Benchmark for Y2(SO4)3 (Pbcn)

Volume. Calculations give 16.28 Å³/atom with r2SCAN. In the lab it is 15.91 Å³/atom (diffraction).